With PET-OMat-S (machine-learned potential), we obtain for Fe₃Ge₂Tl (P6/mmm) (remark: not the ground state) a formation energy per atom of 0.03 eV atom⁻¹.

Calculations on Ba₂BiLi₂P (P-6m2) with PBEsol yield a formation energy per atom of -0.88 eV atom⁻¹.

Calculations on GeIr (Pnma) with RPA@r2SCAN yield a formation energy per atom of -0.31 eV atom⁻¹. Measurements on it find a formation enthalpy of -66.2 kJ/mol (by direct synthesis calorimetry).

Calculations on Cu₄SSc₄Se₇ (Imm2) with r2SCAN yield a formation energy per atom of -1.17 eV atom⁻¹.

Calculations on Ge₂NiPdPt₂ (P-4m2) with HSE06 (remark: doubtful: it includes the strain energy of another functional's geometry) yield a formation energy per atom of -0.52 eV atom⁻¹.

Calculations on Ba₃La₃LuO₉ (R3) with WC (remark: doubtful: it includes the strain energy of another functional's geometry) yield a formation energy per atom of -3.31 eV atom⁻¹.

Calculations on Al3GaPAs3 (Cm) with r2SCAN (remark: doubtful: it includes the strain energy of another functional's geometry) yield a formation energy per atom of -0.61 eV atom⁻¹.

Calculations on C6H12As2O8 (P-1) with LDA (remark: doubtful: it includes the strain energy of another functional's geometry) yield a formation energy per atom of -0.73 eV atom⁻¹.